HgMgTe2 (space group Pmn21) / DFT (r2SCAN) / volume 34.6 Å³/atom
Ga2ZnAu2La (space group P-3m1) / r²SCAN+SOC / volume 19.9 Å³/atom
Zr8C2SO (space group C2/m) / MS-B86bl / volume 17.8 Å³/atom
Ga3PtSr (space group I4mm) / PET-OMat-S (machine-learned potential) / volume 21.2 Å³/atom
Pb4CaTe4Se (space group I4/m) / PET-OMat-S (machine-learned potential) / volume 33.9 Å³/atom
ZnZr4Mg (space group P4/mmm) / DFT-PBEsol / volume 20.8 Å³/atom
ZrPbO3 (space group Amm2) / SevenNet-l3i5 (machine-learned potential) / volume 15.2 Å³/atom [experimental value: volume 14.36 Å³/atom (diffraction)]
BiSrO2Br (space group P21/m) / DFT (r2SCAN) / volume 23.2 Å³/atom [experimental value: BiSrO2Br (Cmcm): volume 20.88 Å³/atom (diffraction)]
TcRbCs2O4 (space group I-42m) / DFT-PBEsol / volume 23.1 Å³/atom
K2Na2Ag2SbBi (space group Pm) / hybrid DFT (HSE06) / volume 31.8 Å³/atom
PbSeO4 (space group P21/c) / MACE-MPA-0 (machine-learned potential) / volume 16.1 Å³/atom [experimental value: volume 14.95 Å³/atom (diffraction)]
BiGdO3 (space group Cm) / MACE-MPA-0 (machine-learned potential) / volume 17.9 Å³/atom
AlZnIr2 (space group P4/mmm) / OFR2 / volume 13.4 Å³/atom
Al6Cu (space group Fmmm) / DFT-PBEsol / volume 15.3 Å³/atom
Pt3PdSi8 (space group C2/m) / MACE-MPA-0 (machine-learned potential) / volume 16.3 Å³/atom
Nb2TaKRb2O9 (space group P3m1) / MACE-MPA-0 (machine-learned potential) / volume 14.0 Å³/atom
Ruddlesden-Popper Sr2TiO4 (space group I4/mmm) / DFT (r2SCAN) / volume 13.7 Å³/atom [experimental value: volume 13.58 Å³/atom (diffraction)]
GaCuY2 (space group P4/mmm) / r²SCAN+SOC / volume 21.8 Å³/atom
SrCuCo2F8 (space group Cmmm) / r²SCAN+rVV10 / volume 13.2 Å³/atom
Co3Ti2Sc (space group P4/mmm) / MACE-MPA-0 (machine-learned potential) / volume 13.9 Å³/atom
AlCoRuTi (space group F-43m) / r²SCAN+rVV10 / volume 12.9 Å³/atom
Gd2Co2Pb5Si (space group Amm2) / DFT-PBEsol / volume 23.3 Å³/atom
La6P5S (space group C2/m) / r²SCAN+D4 / volume 27.3 Å³/atom
TiZrCu6Li2Te8 (space group F-43m) / WC / volume 24.8 Å³/atom
ZnMn2C (space group R3m) / MACE-MPA-0 (machine-learned potential) / volume 11.0 Å³/atom
Lu2CCl2 (space group C2/m) / SevenNet-l3i5+D3(BJ) (machine-learned potential) / volume 20.3 Å³/atom
Sc2HfO5 (space group Cmcm) / DFT (r2SCAN) / volume 13.4 Å³/atom
TiSiC2 (space group R3m) / DFT (r2SCAN) / volume 11.7 Å³/atom
Ni5CoFe6Mn3 (space group Cm) / MEAM (force field) / volume 11.6 Å³/atom
Cu5Mo (space group R32) / PET-OMat-S (machine-learned potential) / volume 12.7 Å³/atom
Co2Rh7 (space group P-31m) / r²SCAN+rVV10 (remark: not the ground state) / volume 13.2 Å³/atom
Ti2Al (space group P-62m) / PET-OMat-S (machine-learned potential) / volume 16.9 Å³/atom